Simulation summary

1. Ga4GeC4 [P63mc, hexagonal]: hybrid DFT (HSE06) calculated direct band gap 2.36 eV, calculated electronic band gap E_g with SOC included 1.51 eV, crystal density 6.02 g/cm³, energy above the convex hull of competing phases 493 meV atom⁻¹
2. La12In20O47S [P1, triclinic]: hybrid DFT (HSE06) calculated direct band gap 3.22 eV, calculated electronic band gap E_g with SOC included 3.21 eV, crystal density 6.55 g/cm³, energy above the convex hull of competing phases 46 meV atom⁻¹
3. CaGeO3 [Cmcm]: hybrid DFT (HSE06) calculated direct band gap 4.62 eV, calculated electronic band gap E_g with SOC included 4.62 eV
4. Pb4SnTe5 [I4/mmm]: hybrid DFT (HSE06) calculated direct band gap 0.84 eV, calculated electronic band gap E_g with SOC included 0.00 eV [observed: Pb0.8Sn0.2Te (alloy, Fm-3m): band gap 0.21 eV (300 K, p-type, electrolyte contact, near-surface region, capacitance-voltage extrapolation)]
5. Sr9Pb3O2 [P-3m1, trigonal]: hybrid DFT (HSE06) calculated direct band gap 0.33 eV, calculated electronic band gap E_g with SOC included 0.00 eV
6. M-DyNbO4: hybrid DFT (HSE06) (remark: 4f levels left out) calculated direct band gap 5.43 eV, calculated electronic band gap E_g with SOC included 5.27 eV [observed: band gap 4.93 eV (monoclinic fergusonite, powder, UV-vis diffuse reflectance), band gap 4.9 eV (monoclinic fergusonite, powder, 300 K, diffuse reflectance)]
7. 2H-MoSeS [P63mc, hexagonal]: hybrid DFT (HSE06) calculated direct band gap 2.00 eV, calculated electronic band gap E_g with SOC included 1.30 eV [observed: MoSeS (P3m1): optical gap 1.78 eV (film, 1 layer, 0 K, photoluminescence of the neutral exciton)]
8. Li2PdO3 [C2/m, monoclinic]: hybrid DFT (HSE06) calculated direct band gap 3.39 eV [observed: band gap 2.29 eV (UV-vis diffuse reflectance)]
9. Ba3TiS5 [I4/mcm, tetragonal]: hybrid DFT (HSE06) calculated direct band gap 2.26 eV, calculated electronic band gap E_g with SOC included 2.26 eV
10. Rb3OI [P63/mmc, hexagonal]: hybrid DFT (HSE06) calculated direct band gap 1.87 eV
11. Cu2GeTeS2 [Imm2, orthorhombic]: hybrid DFT (HSE06) calculated direct band gap 1.23 eV, calculated electronic band gap E_g with SOC included 1.00 eV
12. Ag2HgGeTeS3 [P1, triclinic]: hybrid DFT (HSE06) calculated direct band gap 1.47 eV
13. BiTeO4 [Cc, monoclinic]: hybrid DFT (HSE06) calculated direct band gap 3.90 eV
14. rankinite (Ca3Si2O7): hybrid DFT (HSE06) calculated direct band gap 6.22 eV
15. La2ZnTiO6 [P21/c, monoclinic]: hybrid DFT (HSE06) calculated direct band gap 4.69 eV, calculated electronic band gap E_g with SOC included 4.68 eV [observed: band gap 3.9 eV (powder, diffuse reflectance)]
16. Cs3InF6 [Fm-3m, cubic]: hybrid DFT (HSE06) calculated direct band gap 7.92 eV
17. Bi2Te3 [R-3m, rhombohedral]: HSE06+D3 calculated direct band gap 0.63 eV, crystal density 8.21 g/cm³, energy above the convex hull of competing phases -59 meV atom⁻¹ [observed: smallest direct gap 0.18 eV, density 7.74 g/cm³ (hexagonal, 298 K)]
18. stannite-type CuZn2InSe4: hybrid DFT (HSE06) calculated direct band gap 1.47 eV, calculated electronic band gap E_g with SOC included 1.38 eV
19. orthorhombic BiTaO4: r2SCAN0 calculated direct band gap 5.65 eV, calculated electronic band gap E_g with SOC included 5.34 eV, crystal density 9.21 g/cm³, energy above the convex hull of competing phases -43 meV atom⁻¹ [observed: BiTaO4 (phase not stated): band gap 2.7 eV, density 9.149 g/cm³ (from XRD lattice parameters); BiTaO4 (P-1): band gap 3.06 eV (powder, UV-vis diffuse reflectance)]
20. As2TeSe2 [R-3m]: hybrid DFT (HSE06) calculated direct band gap 0.48 eV, calculated electronic band gap E_g with SOC included 0.41 eV [observed: As2TeSe2 (amorphous): optical gap 1.01 eV (optical absorption edge)]
21. PrInO3 [Pnma]: hybrid DFT (HSE06) (remark: 4f levels left out) calculated direct band gap 4.22 eV, calculated electronic band gap E_g with SOC included 4.22 eV
22. Pb3TiO6 [Cmc21]: hybrid DFT (HSE06) calculated direct band gap 2.14 eV
23. α-GeTe [R3m, rhombohedral]: hybrid DFT (HSE06) calculated direct band gap 0.97 eV, calculated electronic band gap E_g with SOC included 0.63 eV [observed: optical gap 0.8 eV (crystalline, approximate absorption edge, probably Burstein-shifted above the true gap)]
24. RbFeTi3O8 [Cm]: r2SCAN+U calculated direct band gap 2.73 eV, calculated electronic band gap E_g with SOC included 2.71 eV
25. Cu2ZnSiTe2Se2 [C2]: hybrid DFT (HSE06) calculated direct band gap 1.49 eV
26. KGaSb4 [Pnma, orthorhombic]: hybrid DFT (HSE06) calculated direct band gap 0.77 eV, calculated electronic band gap E_g with SOC included 0.68 eV
27. Zn2WO4 [C2/c, monoclinic]: r2SCAN+U calculated direct band gap 1.50 eV
28. BaCa2I6 [P-31m]: hybrid DFT (HSE06) calculated direct band gap 4.94 eV, calculated electronic band gap E_g with SOC included 4.56 eV
29. NaLaTe2 [P21/m]: DFT (r2SCAN) calculated direct band gap 1.84 eV
30. Mg5Se4S [R-3m, rhombohedral]: hybrid DFT (HSE06) calculated direct band gap 3.54 eV
31. CaSnGeO5 [P-1]: DFT (r2SCAN) calculated direct band gap 3.43 eV
32. Mo2SeS3 [P3m1, trigonal]: hybrid DFT (HSE06) calculated direct band gap 1.62 eV, calculated electronic band gap E_g with SOC included 1.15 eV [observed: Mo2SeS3 (alloy, P63/mmc): optical gap 1.79 eV (1 layer, photoluminescence)]